pyrophanite (MnTiO3) (R-3) by BEEF-vdW → calculated direct gap E_g^dir 1.74 eV
CeNiC2 (Amm2) by revTPSS (remark: in its own antiferromagnetic order) → net spin moment 0.00 μB per atom
Sb2O3 (Fd-3m) by r²SCAN+rVV10 → calculated band gap 3.40 eV [observed: optical gap 4.0 eV (roughly, for indirect transitions, at an unstated temperature, by optical measurements)]
half-Heusler HfCoSb (F-43m) by LAK → bulk modulus K 139 GPa
MgB4 (Pnma) by HSEsol → atomic volume 8.8 A^3/atom [observed: volume 9.04 Å³/atom (diffraction)]
cubic BSb, at the r²SCAN equilibrium geometry by G₀W₀@r²SCAN → calculated direct gap E_g^dir 3.32 eV
β-Ag2Te (P2_1/c) by r²SCAN+rVV10, corrected for spin-orbit coupling → enthalpy of formation -0.07 eV per atom [observed: formation enthalpy -37.3 kJ/mol, or -0.129 eV per atom]
1:2 ordered perovskite Ba3MgTa2O9, at the r²SCAN equilibrium geometry by DFT-HSE06 → calculated band gap 4.86 eV
monazite NdPO4 by B3LYP → length of lattice vector a 6.481 Å, unit cell dimension b 7.046 Å, length of lattice vector c 8.206 Å, lattice parameter β 125.89 ° [observed: b = 6.956 Å (powder X-ray diffraction, on the paper's own axes)]
Tl4CdI6 (P4/mnc) by OFR2 → length of lattice vector a 9.070 Å, length of lattice vector c 9.662 Å [observed: a = 9.232, c = 9.601 Å (293 K, diffraction)]
zircon-type ScPO4 by HSE06+D3 (remark: without LO-TO splitting) → highest optical phonon frequency at Γ 1116 cm⁻¹
ZnAl2O4 spinel (Fd-3m), on the r2SCAN structure by mBJ → calculated direct gap E_g^dir 5.96 eV
monoclinic CaSi2O5 by BEEF-vdW → enthalpy of formation -2.85 eV per atom [observed: CaSi2O5 (P-1): formation enthalpy -2483 kJ/mol (by high-temperature oxide melt calorimetry)]
Sr2(VO)3(SeO3)5 (Pnma), structure optimized with r2SCAN+U by r²SCAN0 → calculated band gap 5.25 eV
rock salt RbI by BEEF-vdW, with its ensemble's spread → enthalpy of formation -1.58 eV per atom [observed: formation enthalpy -333.9 kJ/mol (B1, 298.15 K)]
Re2O7 (P2_12_12_1) by r²SCAN, corrected for spin-orbit coupling → enthalpy of formation -1.62 eV per atom [observed: formation enthalpy -1245 kJ/mol (298 K)]